Simulation summary

Calculations on Ti3Co3GeSi2 [P-6] (+2.4% uniaxial strain along [1-100]) with LDA yield an atomic volume of 12.5 Å³/atom. With rVV10, we obtain for CrN [I4/mmm, tetragonal] an atomic volume of 9.1 Å³/atom. In experiments on CrN (Fm-3m), the volume is 8.92 Å³/atom (diffraction).